Simulation summary

When tetragonal RbH2PO4 is calculated with rVV10, the a-axis length is 7.569 Å and the unit-cell parameter c is 7.262 Å. Experimentally, it has a = 7.608, c = 7.296 Å (298 K). When CsDyCdSe3 (space group Cmcm) (on the r2SCAN+rVV10 structure) is calculated with LC-ωPBE (remark: 4f levels left out), the computed band gap is 7.75 eV. In experiments on CsDyCdSe3 (Cmcm), the band gap is 2.51 eV (single crystal, (001) face). When inverse Heusler CoFe2Si is calculated with vdW-DF2, the a-axis length is 5.716 Å. Experimentally, CoFe2Si (F-43m) has a = 5.64 Å (polycrystal, 295 K, powder X-ray diffraction). When ferroelectric TaLiO3 is calculated with PBEsol, the enthalpy of formation is -2.76 eV per atom. In the lab, it shows a formation enthalpy of -1416 kJ/mol (rhombohedral, powder, 298 K, oxide melt solution calorimetry with thermochemical cycle).